{"formula": "Mg2PtAg", "sg": "P4/mmm", "case": "neutral Mg vacancy, 32-atom cell, from the pure elements", "xc": "GGA-PBEsol", "formation enthalpy [eV]": 2.1}
{"formula": "Pb6S5Se (10-10)", "sg": "P-3m1, trigonal", "case": "3.6 Å thick film", "xc": "GGA-PBEsol", "E_surf [J/m²]": 0.5}
{"formula": "geikielite (MgTiO3)", "sg": "R-3", "case": "N substituting for O, 16.7% N", "xc": "LDA", "calculated width of the largest electronic gap close to EF [eV]": 2.258, "calculated ε(lowest unoccupied) − ε(highest occupied) [eV]": 0.296, "experimental value": "undoped MgTiO3 (geikielite, R-3): band gap 3.7 eV"}
{"formula": "Ge3Si3N8", "sg": "Cc", "case": "O substituting for N (site 5 of 8), 1 in 16", "xc": "SevenNet-0 (machine-learned potential)", "substitutional energy [eV]": -1.6}
{"formula": "AlAg (10-11)", "sg": "R-3m, rhombohedral", "case": "10.2 Å thick film", "xc": "r²SCAN", "remark": "doubtful: it includes the strain energy of another functional's geometry", "E_surf [J/m²]": 0.9}
{"formula": "thenardite (Na2SO4)", "sg": "Fddd", "case": "(001) surface, 9.3 Å film", "xc": "HSE06@PBE", "electron affinity [eV]": 1.8}
{"formula": "defect chalcopyrite HgGa2S4", "sg": "I-4", "xc": "r²SCAN", "calculated width of the largest electronic gap close to EF [eV]": 2.054, "calculated ε(lowest unoccupied) − ε(highest occupied) [eV]": 2.054, "experimental value": "band gap 3.0 eV (extrapolated to 0 K, by photoluminescence excitation, on a single crystal)"}
{"formula": "SnGeSe2S2", "sg": "C2, monoclinic", "xc": "GGA-PBEsol", "crystal density [g/cm³]": 4.232, "mean nearest-neighbor separation [Å]": 2.312, "a-axis length [Å]": 8.130, "lattice constant b [Å]": 9.748, "length of lattice vector c [Å]": 5.675, "conventional unit cell angle β [°]": 133.8}
{"formula": "ordered NbS1.25Te0.75", "sg": "Cm, monoclinic", "xc": "r2SCAN+D3(BJ)", "remark": "doubtful: it includes the strain energy of another functional's geometry", "enthalpy of formation [eV/atom]": -1.0}
{"formula": "MoP2 (010)", "sg": "Cmc2_1, orthorhombic", "case": "5.6 Å thick film", "xc": "GGA-PBE", "density of states within about 0.2 eV of the Fermi energy [states/eV per atom]": 0.566}
{"formula": "Hg2MgZn2S2Te3", "sg": "Pm", "xc": "GGA-PBEsol", "average volume per atom [Å3/atom]": 28}
{"formula": "FeAl3Co4", "sg": "Im-3m, cubic", "case": "neutral aluminum-on-cobalt antisite defect (AlCo), supercell of 32 atoms", "xc": "GGA-PBE", "avg. 1NN radial relaxation around the defect (+ outward, − inward) [Å]": 0.077, "largest displacement of a host atom [Å]": 0.105}